First-principles data

formula  space group  system  measured  method  bulk modulus K [GPa]
cubic Ru  Fm-3m  -  Ru (P63/mmc): bulk modulus 314 GPa (single crystal, 295 K)  PBE  312
fcc Pt  -  -  bulk modulus 277 GPa (isothermal)  revTPSS  291
rhombohedral Al1 O3 Sc1  R3c  -  Al1 O3 Sc1 (orthorhombic perovskite, Pnma): bulk modulus 232 GPa (298 K)  PW91  180
beta-Ti  -  under an applied pressure of 2 GPa  Ti (β, Im-3m) at ambient pressure: bulk modulus 89.6 GPa (adiabatic, just above the α-β transformation temperature)  EAM (force field)  120